In the lab, unstrained CaH2O2 (P-3m1) shows a density of 2.24 g/cm³ (293 K). In the lab, unstrained CaH2O2 (hexagonal, P-3m1) shows a = 3.593, c = 4.918 Å (powder, phase in biochar gasified at 600 C, XRD Rietveld refinement). portlandite CaH2O2 (under biaxial strain of +0.75% in the (0001) plane) was studied in PBE+D3(BJ), where its lattice parameter a equals 3.615 Å, its unit-cell edge length c equals 4.737 Å, its density ρ equals 2.295 g/cc, its mean nearest-neighbour distance equals 1.254 Å, its shortest O–X distance (X in the first shell) equals 0.973 Å and its first-shell O bond distance (max.) equals 0.973 Å.

When ZrSiO4 (I41/amd) is measured, the density is 4.6 g/cm³ (zircon, 298 K) and a = 6.6, c = 5.98 Å (zircon, single crystal, high (undamaged) zircon). ZrSiO4 (I41/amd) was studied in DFT-PBEsol, where its density ρ equals 4.644 g/cc, its mean nearest-neighbour distance equals 1.715 Å, its lattice parameter a equals 6.618 Å, its unit-cell edge length c equals 5.986 Å and its avg. NN distance at the Zr site (8 neighbors) equals 2.197 Å.

ThCr2Si2-type YIr2Si2 (under an applied pressure of 9 GPa) was studied in SevenNet-0 (machine-learned potential) (remark: without LO-TO splitting), where its top zone-centre optical mode equals 467 cm⁻¹.

Within PET-MAD-S 1.6 (machine-learned potential), NbSiC2 (#186) is found to have a V/N of 12.3 A^3/atom.

Ba2BiNbO6 (Amm2) was studied in DFT-r2SCAN, where its V/N equals 16.9 A^3/atom.

K2RhF6 (potassium hexafluororhodate(IV)) (#164) was studied in DFT-r2SCAN, where its V/N equals 14.5 A^3/atom.

As measured, FePt (P4/mmm) has a volume of 13.80 Å³/atom (diffraction). Within MACE-MPA-0 (machine-learned potential), FePt (iron platinum) (#44) is found to have a V/N of 14.1 A^3/atom.

Within DFT-PBEsol, Lu4Ag2LiCuS8 (#8) (-2.25% equibiaxial strain in (001), other strain components zero) is found to have a mean nearest-neighbour distance of 2.382 Å, a shortest Ag–X distance (X in the first shell) of 2.382 Å and a first-shell Ag bond distance (max.) of 2.510 Å.

CaZn2P2 (#164) was studied in DFT-PBEsol, where its lowest ω_opt(Γ) (< 0 if imaginary) equals 92.78 cm⁻¹.

Zn4SeS3 (#215) was studied in DFT-PBEsol, where its lowest ω_opt(Γ) (< 0 if imaginary) equals 83.52 cm⁻¹, its relative permittivity ε_r (electronic contribution, averaged over directions) equals 6.379, its direction-averaged n(0) equals 2.526 and its double refraction (n_e − n_o) equals 0.000.

Within DFT-r2SCAN, CoB (cobalt monoboride) (#62) (under an applied pressure of 10 GPa) is found to have a first-shell B bond distance (max.) of 2.106 Å and a change in cell volume of -2.828 %.

AlIn5As6 (#8) ([010] axis strained uniaxially by -2%) was studied in DFT-PBEsol, where its lattice parameter a equals 7.415 Å, its b-axis lattice constant equals 12.49 Å, its unit-cell edge length c equals 7.415 Å, its density ρ equals 5.406 g/cc, its mean nearest-neighbour distance equals 2.551 Å and its shortest As–X distance (X in the first shell) equals 2.465 Å.

Pb2CuWS6 (#87) was studied in DFT-PBEsol, where its density ρ equals 7.069 g/cc, its mean nearest-neighbour distance equals 2.455 Å, its lattice parameter a equals 6.121 Å, its unit-cell edge length c equals 10.71 Å and its mean distance between the S site and its first-shell neighbors equals 2.328 Å.

Within DFT-PBEsol, YO (yttrium monoxide) (#216) (under biaxial strain of +1% in the (110) plane) is found to have a V/N of 17.9 A^3/atom.

Co2PdSi6 (#164) was studied in MACE-MPA-0 (machine-learned potential), where its lowest ω_opt(Γ) (< 0 if imaginary) equals 66.76 cm⁻¹.

Pb2SnTiO6 (#225) was studied in DFT-PBEsol, where its theoretical band-gap energy equals 2.57 eV.

Within DFT-PBE, NbW4 (#166) is found to have a lattice parameter a of 4.528 Å, a unit-cell edge length c of 13.87 Å, a density ρ of 16.76 g/cc and a mean nearest-neighbour distance of 2.762 Å.

BaSrZr2O6 (#225) (under biaxial strain of -0.8% in the (001) plane) was studied in PET-OMAD-S+D3(BJ) (machine-learned potential), where its V/N equals 13.9 A^3/atom.

Within DFT-PBEsol, RuNiPt2 (#123) (in the unit cell of RuNiCu2) is found to have a ρ_0λ averaged over transport directions of 4.302 10⁻¹⁶ Ω m², a ρ_0λ within the basal plane of 4.172 10⁻¹⁶ Ω m² and a c-axis resistivity–mean free path product of 4.588 10⁻¹⁶ Ω m².

Within DFT (LDA), Cd5ZnTe6 (#156) (under biaxial strain of +2.25% in the (11-20) plane) is found to have an electron effective mass of 0.05 m0.

Within DFT (LDA), LiFeH4 (#65) is found to have a theoretical band-gap energy of 0.00 eV.

Within DFT-PBEsol, Ba2HfZrO6 (#123) ([110] axis strained uniaxially by -1%) is found to have a strain-induced change in total energy of 1.213 meV per atom and a uniaxial stress (+ tensile, − compressive) of -2.473 GPa.

HfTi3Si2Ge2 (#47) was studied in PET-OMat-S (machine-learned potential), where its lowest ω_opt(Γ) (< 0 if imaginary) equals -72.15 cm⁻¹.

Sc2GaAlO6 (R3) (-1.5% biaxial strain in the (0001) plane) was studied in MS2, where its electron effective mass equals 2.14 m0.

Measurements on Ni (Fm-3m) find an ordered moment of 0.62 μB (for Ni, neutron scattering) and a plasma energy of 4.88 eV (Drude fit by eye to infrared optical constants). Measurements on Ni (Fm-3m) find a product of resistivity and mean free path of 18.3 10⁻¹⁶ Ω m² (film, 295 K, by Fuchs' model, Fuchs-Sondheimer fit of resistivity against thickness). Within DFT-PBEsol, Ni (Fm-3m) is found to have a D(E) averaged from about 0.2 eV below to about 0.2 eV above E_F of 1.650 states/eV per atom, a Fermi-surface average of v_F of 2.854 10⁵ m/s, a degree of spin polarisation around E_F of -79.52 %, a largest single-site spin moment (m_max) of 0.628 μ_B, a Drude plasma energy ħω_p averaged over directions of 7.232 eV and a ρ_0λ averaged over transport directions of 3.918 10⁻¹⁶ Ω m².

Within DFT-PBE, Nd2VCrO6 (#123) (under an applied pressure of 4 GPa) is found to have a lattice parameter a of 3.837 Å, a unit-cell edge length c of 7.704 Å, a density ρ of 7.135 g/cc, a mean nearest-neighbour distance of 2.073 Å, a shortest Nd–X distance (X in the first shell) of 2.684 Å and a first-shell Nd bond distance (max.) of 2.754 Å.

BaSnHf2O6 (#123) was studied in DFT-r2SCAN, where its density ρ equals 8.241 g/cc, its mean nearest-neighbour distance equals 2.246 Å, its lattice parameter a equals 5.866 Å, its unit-cell edge length c equals 4.151 Å and its avg. NN distance at the Sn site (12 neighbors) equals 2.933 Å.

Within GFN1-xTB (tight binding), In2AsP (#115) is found to have a lowest ω_opt(Γ) (< 0 if imaginary) of 33.37 cm⁻¹.

Experimentally, CoF2 (P42/mnm) has a = 4.7, c = 3.19 Å (rutile) and a density of 4.46 g/cm³ (tetragonal). CoF2 (cobalt difluoride) (#136) was studied in DFT-PBEsol, where its lattice parameter a equals 4.652 Å, its unit-cell edge length c equals 3.167 Å, its density ρ equals 4.696 g/cc, its mean nearest-neighbour distance equals 1.994 Å, its shortest F–X distance (X in the first shell) equals 1.994 Å and its first-shell F bond distance (max.) equals 2.046 Å.

When GaAlO3 (alloy, R-3c) is measured, the band gap is 6.45 eV (film, XPS energy-loss onset). GaAlO3 (#161) (under biaxial strain of +1.2% in the (0001) plane) was studied in PBE0@PBE, where its theoretical direct gap E_g,dir equals 6.204 eV.

HfSiO4 (C2/m) (on the lattice of HfTiO4) was studied in DFT-HSE06, where its theoretical direct gap E_g,dir equals 5.662 eV.

As measured, MgTe (F-43m) has a band gap of 3.6 eV. Within DFT-PBEsol, MgTe (magnesium telluride) (#181) is found to have a theoretical band-gap energy of 1.55 eV.